DFT results

Experiment gives TlReO4 (phase not stated) a density of 6.89 g/cm³. When thallium perrhenate (TlReO4) (P4/nbm, no. 125) is calculated with r²SCAN, the crystal density is 6.80 g/cc, the energy relative to competing phases is 28 meV per atom and the E_coh per atom is 5.13 eV per atom.
When ThMgIn (P-62m, no. 189) is calculated with r²SCAN, the crystal density is 7.57 g/cc, the E_coh per atom is 3.65 eV per atom and the total density of states (TDOS) at E_F is 0.524 per eV per atom.
We ran GGA-PBE on Na3Co4S8 (P-3m1, no. 164) and found that its volume is 17.4 Å^3/atom.
As measured, Rb2PdC2 (P-3m1) has a volume of 26.30 Å³/atom (diffraction). When Rb2PdC2 (P-3m1, no. 164) (compare: mixture) is calculated with LDA, the V_0 (LDA) is 24.39 Å^3/atom and the E_form calculated within the LDA is 0.070 eV per atom.